{"compound": "NiRu", "space_group": "P4/mmm, no. 123", "method": "r²SCAN+rVV10", "average volume per atom [A^3/atom]": 12.0}
{"compound": "ordered CdTe0.5Se0.5", "space_group": "Cm, no. 8", "system": "+1.5% uniaxial strain along [010]", "method": "bond-order (force field)", "average volume per atom [A^3/atom]": 30.8}
{"compound": "SnCuAg2", "space_group": "Pm, no. 6", "system": "-0.8% uniaxial strain along [010]", "method": "DFT-PBE", "DOS near E_F (about ±0.4 eV) [states/eV per atom]": 0.258, "strain energy per atom [meV per atom]": 0.171, "σ (uniaxial, tension positive) [GPa]": -0.573}
{"compound": "rock-salt TiN", "space_group": "Fm-3m", "experiment": "volume = 9.51 Å³/atom (diffraction)", "method": "DFT (r2SCAN)", "average volume per atom [A^3/atom]": 9.5}
{"compound": "Ga4N3P", "space_group": "Pmm2, no. 25", "method": "PBE+D3(BJ)", "enthalpy of formation [eV atom⁻¹]": 0.07}
{"compound": "ZrMoN2", "space_group": "P-6m2, no. 187", "method": "DFT-PBEsol", "average volume per atom [A^3/atom]": 10.8}
{"compound": "Zn12Co3Ho2Si2", "space_group": "R-3m, no. 166", "method": "DFT-PBE", "average volume per atom [A^3/atom]": 14.9}
{"compound": "VTaLi2O6", "space_group": "R3, no. 146", "method": "DFT-PBEsol", "mass density [g/cm^3]": 5.719, "avg. NN distance r_NN [angstrom]": 1.858, "a-axis lattice constant [angstrom]": 5.047, "unit-cell parameter c [angstrom]": 13.49, "average distance from the V site to its 6 nearest neighbors [angstrom]": 1.900}
{"compound": "In3La", "space_group": "Pm-3m, no. 221", "method": "CHGNet 0.3.0 (machine-learned potential)", "remark": "without LO-TO splitting", "ω_max(Γ) [cm⁻¹]": 71}
{"compound": "L12 Ni3Fe", "space_group": "Pm-3m", "experiment": "C11 = 246 GPa (298 K), C12 = 153.8 GPa (rectangular parallelepiped resonance), C44 = 124 GPa (298 K)", "method": "PET-OMat-S (machine-learned potential)", "modulus of rigidity (Hill average) [GPa]": 95.16, "E_VRH [GPa]": 238.5, "C11 [GPa]": 237.9, "C12 [GPa]": 122.8, "C44 [GPa]": 133.3, "Poisson's ratio (Hill)": 0.253}
{"compound": "Ag3Bi", "space_group": "Pm-3m", "method": "DFT (r2SCAN)", "DOS near E_F (about ±0.2 eV) [states/eV per atom]": 0.291, "mean Fermi speed [10⁵ m/s]": 11.03}
{"compound": "Pd2CoHf3Ge3", "space_group": "Amm2, no. 38", "system": "on the lattice of Ti3CoPd2Ge3", "method": "optB88-vdW", "DOS near E_F (about ±0.2 eV) [states/eV per atom]": 0.561}
{"compound": "LaPtInSi2", "space_group": "Pmm2", "system": "-1% uniaxial strain along [100]", "method": "DFT-PBE", "theoretical band gap E_g [eV]": 0.00}
{"compound": "yttrium hafnate pyrochlore", "system": "+2% uniaxial strain along [001]", "method": "DFT-PBEsol", "theoretical band gap E_g [eV]": 3.24}
{"compound": "MgCd2ZnTe4", "space_group": "Cm", "method": "vdW-DF-C09", "electron effective mass [m_e]": 0.09}
{"compound": "PdCo", "space_group": "P3m1, no. 156", "system": "-2.4% uniaxial strain along [0001]", "method": "DFT-PBE", "⟨ε_⊥⟩ [%]": 0.715}
{"compound": "Nb3HfN4", "space_group": "P-6m2, no. 187", "system": "-1.5% biaxial strain in the (10-10) plane", "method": "DFT-PBEsol", "unit-cell parameter c [angstrom]": 10.83, "mass density [g/cm^3]": 10.24, "avg. NN distance r_NN [angstrom]": 2.173, "smallest first-neighbour distance of hafnium [angstrom]": 2.210, "d_max from Hf to its first coordination shell [angstrom]": 2.222, "ε_⊥ (normal to the (10-10) plane) [%]": 0.923}
{"compound": "elemental cerium", "space_group": "P6_3/mmc, no. 194", "experiment": "Ce (β, hexagonal, P63/mmc): band gap = 0 eV (metallic, no gap)", "method": "SCAN", "theoretical band gap E_g [eV]": 0.00}
{"compound": "La2TiFeO6", "space_group": "P4/mmm", "system": "at 5 GPa", "method": "DFT-PBE", "D(E_F) [states/eV per atom]": 0.443, "spin polarization ratio near the Fermi energy [%]": -66.75}
{"compound": "ZrY2SiO7", "space_group": "Cm, no. 8", "method": "BLYP+U", "electron effective mass [m_e]": 0.52}
{"compound": "Sn2Cu3Au3", "space_group": "Amm2, no. 38", "method": "DFT (LDA)", "DOS near E_F (about ±0.2 eV) [states/eV per atom]": 0.261}
{"compound": "ilmenite magnesium titanium trioxide", "experiment": "longitudinal speed of sound = 8.38 km/s (ilmenite structure, polycrystal), transverse speed of sound = 4.49 km/s (ilmenite structure, polycrystal), Debye temperature = 687 K (from elastic constants, from the density and sound velocities measured by Liebermann)", "method": "PET-MAD-S 1.6 (machine-learned potential)", "C44 [GPa]": 83.54, "Poisson's ratio (Hill)": 0.268, "longitudinal wave speed c_L in a polycrystal [km/s]": 8.608, "transverse sound velocity v_t of the polycrystalline aggregate [km/s]": 4.848, "elastic Debye temperature θ_D [K]": 739.8}
{"compound": "MoWGe2Si2", "space_group": "P4mm, no. 99", "system": "-0.5% uniaxial strain along [110]", "method": "DFT-PBE", "a-axis lattice constant [angstrom]": 3.274, "unit-cell parameter c [angstrom]": 8.096, "mass density [g/cm^3]": 9.209, "avg. NN distance r_NN [angstrom]": 2.642, "smallest first-neighbour distance of silicon [angstrom]": 2.636, "d_max from Si to its first coordination shell [angstrom]": 2.773}
{"compound": "chalcopyrite copper aluminum selenide", "space_group": "I-42d, no. 122", "experiment": "band gap = 2.65 eV (chalcopyrite, 110 K, direct)", "method": "B3LYP", "theoretical band gap E_g [eV]": 2.44}
{"compound": "NbMo3S8", "space_group": "Imm2", "system": "+1% biaxial strain in the (001) plane, other dimensions held", "method": "PBE+D3(BJ)", "remark": "doubtful", "DOS near E_F (about ±0.4 eV) [states/eV per atom]": 0.241}
{"compound": "PbSi7C8", "space_group": "P3m1, no. 156", "method": "PET-MAD-S 1.6 (machine-learned potential)", "C44 [GPa]": 119.0, "Poisson's ratio (Hill)": 0.194, "longitudinal wave speed c_L in a polycrystal [km/s]": 9.110, "transverse sound velocity v_t of the polycrystalline aggregate [km/s]": 5.615, "elastic Debye temperature θ_D [K]": 822.2}
{"compound": "GeIn2S2Te2", "system": "two-dimensional (2D) nanosheet, on the lattice of GeBi2S2Te2", "method": "rSCAN", "remark": "doubtful", "vacuum work function [eV]": 5.53}
{"compound": "Al2CuCo", "space_group": "P4/mmm, no. 123", "method": "DFT-PBE", "DOS near E_F (about ±0.2 eV) [states/eV per atom]": 0.513, "mean Fermi speed [10⁵ m/s]": 4.281}
{"compound": "TaGaCd2P4", "space_group": "Pmm2, no. 25", "method": "PET-OMat-S (machine-learned potential)", "modulus of rigidity (Hill average) [GPa]": 17.89, "E_VRH [GPa]": 48.98, "Poisson's ratio (Hill)": 0.369, "longitudinal wave speed c_L in a polycrystal [km/s]": 4.084, "transverse sound velocity v_t of the polycrystalline aggregate [km/s]": 1.860, "elastic Debye temperature θ_D [K]": 216.2}
{"compound": "Al2InYO6", "space_group": "P-3m1, no. 164", "method": "MACE-MPA-0 (machine-learned potential)", "remark": "without LO-TO splitting", "ω_max(Γ) [cm⁻¹]": 783}
{"compound": "D03 Cu3Al", "space_group": "Fm-3m", "method": "EAM (force field)", "K_0 [GPa]": 119}
{"compound": "TiZrHfS6", "space_group": "P3m1, no. 156", "method": "PBE+D3(BJ)", "remark": "doubtful: the gap is so narrow that the bands may be inverted", "electron effective mass [m_e]": 0.74}